DFT results

CaSnSe2 in R-3m, on the lattice of SrSnSe2; evGW@r2SCAN; calculated band gap: 1.72 eV
trigonal Sc₂InGaO₆ in No. 164, -1% uniaxial strain along [0001]; HSE06 hybrid DFT; calculated band gap: 3.75 eV
triclinic Ra₃Sr₃Se₂O₄ in No. 2; r2SCAN meta-GGA; calculated band gap: 2.28 eV
HfS3 in P21/m, +4.5% uniaxial strain along [010]; DFT-LDA; calculated band gap: 1.00 eV; vs experiment: unstrained HfS3 (ZrSe3 type, P21/m): optical gap 2.8 eV (optical absorption)
orthorhombic TiSnO₄ in No. 65; HSE06 hybrid DFT; calculated band gap: 3.47 eV
orthorhombic Na₃InP₂ in No. 72; r2SCAN meta-GGA; calculated band gap: 1.34 eV; vs experiment: Na3InP2 (P21/c): band gap 1.37 eV (powder, UV-Vis reflectance)
Mg2Cd2SeTe3 in Amm2; HSE06 hybrid DFT; calculated band gap: 2.04 eV
LaRhF6 in R-3; HISS; calculated band gap: 5.86 eV
orthorhombic Al₂InGaN₄ in No. 38; HSE06 hybrid DFT; calculated band gap: 2.92 eV
BaCu2GeS4 in P3121, at 1 GPa; HSE06 hybrid DFT; calculated band gap: 2.46 eV; vs experiment: BaCu2GeS4 (P3121) at ambient pressure: band gap 2.47 eV (powder)
trigonal CaAl₂C₂ in No. 164; r2SCAN meta-GGA; calculated band gap: 1.11 eV
tetragonal Au₂HgSnTe₄ in No. 121; HSE06 hybrid DFT; calculated band gap: 0.00 eV
orthorhombic In₃GaP₃Sb in No. 25; SCAN; calculated band gap: 0.00 eV
triclinic LiAgAl₂Se₃Te in No. 1; DD-r2SCANH; calculated band gap: 3.44 eV
Ba3As2 in P-3m1; N12 (remark: doubtful: the gap is so narrow that the bands may be crossed or inverted); calculated band gap: 0.12 eV
Mn3CoNi2 in P4/mmm; r2SCAN meta-GGA; calculated band gap: 0.00 eV
rhombohedral InAlS₃ in No. 161; DSH; calculated band gap: 2.80 eV
TaNb2 in Cmcm; HSE06 hybrid DFT; calculated band gap: 0.00 eV
alpha-V2O5 in Pmmn, +2.25% shear strain between [010] and [100]; HSE06 hybrid DFT; calculated band gap: 3.42 eV; vs experiment: unstrained V2O5 (orthorhombic, Pmmn): optical gap 2.2 eV (single crystal, optical absorption edge)
orthorhombic Y₂Sc₂As₃S in No. 65; HISS; calculated band gap: 0.00 eV
tetragonal AgBS₂ in No. 122; MGGAC; calculated band gap: 2.62 eV
hexagonal GaSH in No. 187; HISS; calculated band gap: 0.00 eV
anti-Ruddlesden-Popper Ca₄Sb₂O in No. 139; DD-RSH-CAM; calculated band gap: 1.63 eV
orthorhombic ordered W₀.₂₅Mo₀.₇₅Te₂ in No. 44, -1.5% biaxial strain in the (010) plane; GW (G0W0 from r2SCAN); calculated band gap: 1.03 eV